{"formula": "As2S3", "sg": "R-3m", "xc": "PBE+D3(BJ)", "lowest optical phonon at the zone centre (negative if imaginary) [cm⁻¹]": 73.79}
{"formula": "NbW3Si8", "sg": "Cmmm", "case": "+2% uniaxial strain along [010]", "xc": "r2SCAN", "calculated band gap [eV]": 0.0}
{"formula": "PtSi", "sg": "F-43m", "xc": "LDA", "density of states within about 0.2 eV of the Fermi level [states/eV per atom]": 0.411, "mean Fermi velocity [10⁵ m/s]": 9.457}
{"formula": "PdPtCs4F12", "sg": "R-3m", "xc": "SCAN", "remark": "doubtful: it includes the strain energy of another functional's geometry", "formation energy [eV/atom]": -2.4}
{"formula": "Cr4Na4PAs3", "sg": "Pmm2", "xc": "PBE", "net magnetic moment [μB/atom]": 0.8}
{"formula": "Al2Rb2SO3", "sg": "R-3m", "xc": "PBE", "volume [Å³/atom]": 21}
{"formula": "Ag5LaBa2S6", "sg": "C2/m", "case": "+1.2% equibiaxial strain in (001)", "xc": "PBEsol", "lattice constant a [Å]": 13.94, "lattice constant b [Å]": 4.275, "lattice constant c [Å]": 10.93, "density [g/cm³]": 5.850, "mean distance to the nearest neighbour [Å]": 2.608, "shortest distance from Ag to its first shell of neighbours [Å]": 2.386, "experiment": "Ag5LaBa2S6 (C2/m): a = 13.909, b = 4.229, c = 11.213 Å (single crystal, 115 K, single-crystal X-ray diffraction, on the paper's own axes)"}
{"formula": "In6TeSe2S3", "sg": "Cm", "case": "ε_[100] = -3.6%, uniaxial", "xc": "HSE06@PBE", "calculated band gap [eV]": 1.2}